First-principles data

compound; symmetry; case; functional; remark; result; measured
rock-salt YP; Fm-3m; -; DFT (r2SCAN); -; calculated bandgap energy 0.00 eV; band gap 1.0 eV
HfSn2O6; Pnnm, No. 58; temperature: 300, grain: 20; DFT (r2SCAN); -; lattice thermal conductivity along [001] at 300 K obtained by solving the BTE with r2SCAN force constants 39.55 W/m-K; -
Li2MgCrRe2B6P12; Cm; -; hybrid DFT (HSE06); -; formation enthalpy -0.45 eV atom⁻¹; -
YAgGeTe3; R3m; -; DFT (r2SCAN); -; incompressibility 40 GPa; -
Fe2NiSi; Fm-3m, No. 225; (111)-oriented surface; DFT (r2SCAN); -; γ_surf 1.50 J/m²; -
BaNdNbVO6; P-421m, No. 113; -; DFT (r2SCAN); 4f moments left out; net spin moment 0.00 μB per atom; -
Cs2Co3NbS4; C222, No. 21; wavelength: 633, thickness: 10; DFT (r2SCAN); -; "mean absorption cross section per unit volume of a small sphere in water at wavelengths from 400 to 700 nm 11.9 μm² per μm³; mean absorption cross section per unit volume of a small sphere in water at wavelengths from 700 to 1350 nm 4.3 μm² per μm³; average interband ε2 from 800 to 2500 nm 5.9"; -
Ta4FeP; P4/mcc, No. 124; -; DFT (r2SCAN); -; "volumetric mass density 14.37 g/cm^3; decomposition energy ΔEd (compound minus competing phases) 148 meV atom⁻¹; crystal binding energy relative to isolated atoms 7.02 eV atom⁻¹; DOS at EF 0.46 per eV per atom"; density 14.45 g/cm³ (Nb4CoSi type, X-ray density, X-ray diffraction)
pyrite-type FeF2; -; -; hybrid DFT (HSE06); -; calculated smallest direct gap 3.76 eV; -
O3-NaCoO2; R-3m, No. 166; (10-14)-oriented surface, spin-unpolarized; r2SCAN+rVV10; -; γ_surf 1.34 J/m²; -
ErHg; Pm-3m, No. 221; (110)-oriented surface; DFT (r2SCAN); -; γ_surf 1.06 J/m²; -
K4ZnSeS2; P21/c, No. 14; -; hybrid DFT (HSE06); -; "calculated smallest direct gap 2.88 eV; volumetric mass density 2.49 g/cm^3; decomposition energy ΔEd (compound minus competing phases) 59 meV atom⁻¹"; -
Mg4NiO5; P-3m1, No. 164; -; r2SCAN+U; the magnetic order is undecided; "largest atomic magnetic moment 1.68 μB; volume magnetization μ0M 0.08 T; energy advantage of parallel spin alignment over the best alternative arrangement -72 meV per magnetic atom"; -
L10 PdZn; P4/mmm, No. 123; -; DFT (r2SCAN); -; atomic volume 13.9 A^3/atom; volume 14.06 Å³/atom (diffraction)
Ir5Si3; R-3m; -; DFT (r2SCAN); -; incompressibility 270 GPa; -
SrGa2O4; P21; (10-1) surface; DFT (r2SCAN); -; γ_surf 1.25 J/m²; -